Simulation summary

According to PET-OMAD-S (machine-learned potential), GaAl2N3 in Cm (+1.5% biaxial strain in the (010) plane) has an average volume per atom of 11 Å3/atom.

According to PBE, ordered In0.6Al0.4P in R3m ((0001)-plane biaxial strain: -1.2%) has an average volume per atom of 24 Å3/atom.

According to SevenNet-l3i5 (machine-learned potential), α-AlLiO2 ((0001)-plane biaxial strain: -1.2%) has an average volume per atom of 8 Å3/atom. Experiment gives unstrained AlLiO2 (P41212) a volume of 10.43 Å³/atom (345 K, diffraction).

At the PBE level, ordered Ti2In0.5Al0.5O in P-6m2 ((10-10)-plane biaxial strain: -0.8%) shows an average volume per atom of 14 Å3/atom.

At the SevenNet-0 (machine-learned potential) level, EuGe2Zn2 in I4/mmm shows an average volume per atom of 20 Å3/atom.

According to PET-MAD-S 1.6 (machine-learned potential), Ag3CsO2 in P-3m1 has an average volume per atom of 25 Å3/atom.

At the PBE+D3(BJ) level, NbPtS4 in P2/m shows an average volume per atom of 19 Å3/atom.

According to PBEsol, delafossite CuO2Sc in R-3m has an average volume per atom of 13 Å3/atom. Measurements on CuO2Sc (R-3m) find a volume of 12.75 Å³/atom (diffraction).

At the MACE-MPA-0 (machine-learned potential) level, GeBiSbTe4 in I-4m2 shows an average volume per atom of 33 Å3/atom.

At the PBE level, ordered Na0.75Li0.25S in P-6m2 (uniaxially strained by -1% along [0001]) shows an average volume per atom of 21 Å3/atom.

At the CHGNet 0.3.0 (machine-learned potential) level, L12 Ni3Pt in Pm-3m shows an average volume per atom of 12 Å3/atom.

At the RPBE level, GaPSe4 in I-4 (-3.6% biaxial strain in the (001) plane) shows an average volume per atom of 29 Å3/atom.

At the GFN1-xTB (tight binding) level, ordered Sn0.5Ge0.5 in Pmma (under 6 GPa pressure) shows an average volume per atom of 26 Å3/atom.

According to PET-OMat-S (machine-learned potential), Sb in Pm-3m (at 6 GPa) has an average volume per atom of 27 Å3/atom. In the lab, Sb (Pm-3m) at ambient pressure shows a volume of 31.55 Å³/atom (diffraction).

At the SevenNet-l3i5 (machine-learned potential) level, AlGa2N6Sc3 in Cm ((100)-plane biaxial strain: +1.6%) shows an average volume per atom of 13 Å3/atom.

According to PET-MAD-S 1.6+D3(BJ) (machine-learned potential), CdCl2 in P-3m1 has an average volume per atom of 25 Å3/atom. Experiment gives CdCl2 (R-3m) a volume of 24.94 Å³/atom (diffraction).

At the rigid-ion Morse (force field) level, ordered Sn0.75Si0.25O2 in R-3 ((0001)-plane biaxial strain: +0.5%) shows an average volume per atom of 10 Å3/atom.

At the Stillinger-Weber (force field) level, ordered ZnSe0.5S0.5 in P-4m2 ((001)-plane biaxial strain: +1%) shows an average volume per atom of 22 Å3/atom.

At the rev-vdW-DF2 level, ClFe2P in P4mm (remark: doubtful) shows an average volume per atom of 16 Å3/atom.

At the PBE+U level, Mn2NaO3 in R-3m shows an average volume per atom of 15 Å3/atom.

According to MACE-MPA-0 (machine-learned potential), Ge3Hf3N8 in P-6 has an average volume per atom of 15 Å3/atom.

According to PET-OMat-S (machine-learned potential), C2NbSi in P3m1 has an average volume per atom of 12 Å3/atom.

At the MACE-MPA-0 (machine-learned potential) level, Al2O6SrZr in R32 (under 12 GPa pressure) shows an average volume per atom of 10 Å3/atom.

At the PBE level, Mg10TlIn in C2 (-1.2% biaxial strain in the (001) plane) shows an average volume per atom of 23 Å3/atom.